crystal; symmetry; system; experiment; method; remark; result
hcp osmium; -; -; bulk modulus = 395 GPa (quasi-hydrostatic, helium pressure medium, high-pressure compression); optB86b-vdW; -; bulk modulus 416 GPa
orthorhombic perovskite terbium orthoferrite; -; -; ordered moment = 4.8 μB (orthorhombic perovskite, for Fe, neutron diffraction); BLYP; 4f moments left out; spin moment of Fe 3.54 μB
ZnCr2O4; Fd-3m; -; -; PBEsol+U; on the crystal relaxed again in that, with a U of 2.8 eV on Cr; electronic permittivity 5.23
gallium monoarsenide; -; -; volume = 22.59 Å³/atom (diffraction); r2SCAN+rVV10; -; volume 22.5 Å³ per atom
orthoferrite YbFO; -; -; optical gap = 2.1 eV (orthorhombic); PBE0; -; calculated least direct gap 4.43 eV
calcite-type magnesium carbonate; -; -; a = 4.634, c = 15.019 Å; r²SCAN; -; "lattice constant a 4.627 Å; lattice constant c 14.916 Å"
zinc-blende AlAs; F-43m; -; shear modulus = 44 GPa, Young's modulus = 116 GPa, Poisson's ratio = 0.27, C11 = 119.9 GPa (zincblende), C12 = 57 GPa (zincblende, 298 K); SCAN; -; "isotropic shear modulus 45.1 GPa; isotropic Young's modulus 113 GPa; isotropic Poisson's ratio 0.252; elastic constant C11 117 GPa; elastic constant C12 55.5 GPa; elastic constant C13 55.5 GPa"
SrLiBO3; P21/c; -; a = 6.476, b = 6.684 Å (diffraction, on the paper's own axes); B3LYP; -; "lattice constant a 6.690 Å; lattice constant b 6.653 Å; lattice constant c 7.894 Å; cell angle β 124.08 degrees"
orthorhombic LaInO3; Pnma; -; a = 5.92, b = 8.2, c = 5.71 Å (polycrystal, 95% dense, powder X-ray diffraction, on the paper's own axes); LAK; -; "lattice constant a 6.002 Å; lattice constant b 8.348 Å; lattice constant c 5.792 Å"
osmium digermanide; C2/m; -; -; r2SCAN0; -; calculated least direct gap 1.64 eV
dipotassium magnesium dicarbonate; R-3m; -; bulk modulus = 57 GPa (single crystal, synchrotron single-crystal XRD in a diamond-anvil cell); SCAN, Reuss's bound, as under hydrostatic pressure; -; bulk modulus 59 GPa
B1 lanthanum monophosphide; -; -; -; GGA-PBEsol; -; calculated band gap 0.00 eV
Ba5Nb4O15; P-3m1; -; -; r²SCAN; -; cohesive energy 6.48 eV per atom
orthorhombic copper metagermanate; -; -; electronic permittivity = 3 (along y, axis labelled y in source); BLYP; it relaxed far from the starting structure; electronic permittivity 4.29
c-zirconium(IV) oxide; -; -; zone-centre LO phonon = 680 cm⁻¹ (fluorite); GGA-PBE; -; "highest phonon at Γ with LO-TO splitting 633 cm⁻¹; LO phonon at Γ 633 cm⁻¹"
3R-copper aluminum dioxide; -; -; electronic permittivity = 3.6 (single crystal, along c, refractive index from interference fringes); GGA-PBE; -; electronic permittivity 5.59
NiTiSb; F-43m; -; a = 5.872 Å (diffraction); HSE06+D3; -; lattice constant a 5.818 Å
Cr5Si3; I4/mcm; -; -; BEEF-vdW; -; magnetic moment 0.00 μB per atom
Rh3Hf; Pm-3m; -; a = 3.911 Å (Cu3Au type); RPBE; -; lattice constant a 3.972 Å
rutile ZnF2; P42/mnm; -; -; BLYP; -; electronic permittivity 2.55
laurite (ruthenium(IV) sulfide); -; -; a = 5.59 Å (pyrite); SCAN; -; lattice constant a 5.624 Å
TlBiTe2; R-3m; -; a = 4.526, c = 23.116 Å (CsCl2I type); vdW-DF2; -; "lattice constant a 4.748 Å; lattice constant c 24.797 Å"
Pd2Si; P-62m; -; Debye temperature = 337 K (calorimetric, low-temperature specific heat); revTPSS; -; "longitudinal speed of sound 5.48 km/s; transverse speed of sound 2.51 km/s; Debye temperature 341 K"
Na3Li(SO4)2·6H2O; R3c; -; -; B3LYP; -; calculated least direct gap 7.11 eV
burnt lime; -; -; a = 4.812 Å (NaCl type); GGA-PBEsol; -; lattice constant a 4.767 Å
magnesium aluminium oxide spinel; Fd-3m; -; electronic permittivity = 3 (square of refractive index); revPBE; -; electronic permittivity 3.09
CsCl-type CsBr; Pm-3m; -; refractive index = 1.6984; GGA-PBE; of the electrons alone, at long wavelengths; "refractive index 1.71; birefringence 0.000"
matlockite-type lanthanum oxide chloride; -; r2SCAN-optimized structure; -; r2SCANh; -; calculated band gap 5.47 eV
B2 CdTm; -; -; -; optB88-vdW; -; "isotropic shear modulus 27.8 GPa; isotropic Young's modulus 73.0 GPa; isotropic Poisson's ratio 0.313; elastic constant C11 83.0 GPa; elastic constant C12 56.1 GPa; elastic constant C13 56.1 GPa"
KInSe2; C2/c; on the r2SCAN+rVV10 structure; KInSe2 (C2/c): band gap = 2.71 eV (film, UV/visible spectroscopy); DD-r2SCANH with spin-orbit coupling; -; calculated least direct gap 3.16 eV
rock-salt rubidium hydride; -; -; optical gap = 4.91 eV (at an unstated temperature, by optical transmission); r2SCAN+rVV10; -; calculated least direct gap 3.24 eV
chiral clathrate Ba6Ge25; -; -; Debye temperature = 240 K (type-IX clathrate, heat capacity); r²SCAN; -; "longitudinal speed of sound 3.72 km/s; transverse speed of sound 2.09 km/s; Debye temperature 236 K"